Simulation summary

Formula	Space group	System	Functional	Result	expt.
Cl	Cmce	at 1.5 GPa	rev-vdW-DF2	atomic volume 23.1 Å³/atom	Cl (Cmce) at ambient pressure: volume 28.35 Å³/atom (100 K, diffraction)
Br₄I₂K₂Ti	C2/m, no. 12	under 1.5 GPa pressure	DD-r²SCANH	computed energy band gap 2.76 eV	-
Cu2RhBr6	R-3	-	DFT (PBEsol)	electronic density of states near the Fermi level (within about 0.2 eV) 0.792 states/eV per atom; spin polarization near the Fermi level -99.09 %; largest local magnetic moment (spin contribution) 0.284 Bohr magnetons	-
ordered Hf₀.₇₅Zr₀.₂₅PdGe	Pm, no. 6	-	HSE06 hybrid DFT	computed energy band gap 0.00 eV	-
C₅Mo₆	C2/m, no. 12	same cell size and shape as Nb₆C₅	DFT (PBEsol)	average nearest-neighbor distance ⟨d_NN⟩ 2.055 Å; mean distance between the molybdenum site and the 5 closest atoms 2.186 Å	-
CaPPd	P6₃/mmc, no. 194	same cell size and shape as SrPdP	DFT (PBEsol)	bulk modulus B 60 GPa	-
C₁₂H₈Br₂CuN₄	P1̄, no. 2	-	rVV10	largest local magnetic moment (spin contribution) 0.497 Bohr magnetons	-
Al5PtPd2	I4/mmm	-	HSE06 hybrid DFT	lowest q = 0 optical phonon frequency ν_opt (minus sign if imaginary) 60.76 cm-1	-
GeO₆PbSe	P312, no. 149	+1.5% [0001] uniaxial strain	HSE06 hybrid DFT	computed E_g (direct) 3.897 eV; strain energy 1.017 meV/atom; uniaxial tensile stress (negative in compression) 2.006 GPa	-
CCoMnSi₂Y₂	Cm, no. 8	-1% [001] uniaxial strain	AM05	computed energy band gap 0.00 eV	-
AgGaS₂ (silver thiogallate)	R3̄m, no. 166	+2.25% [112̄0]/[11̄00] shear strain	HSE06 hybrid DFT	average nearest-neighbor distance ⟨d_NN⟩ 2.380 Å; shortest bond length from S to its first coordination sphere 2.361 Å; longest S–neighbour distance in the first coordination sphere 2.470 Å	-
AsCaCd₂Sb	P3m1, no. 156	-	DFT (PBEsol)	heat of formation -0.51 eV/atom	-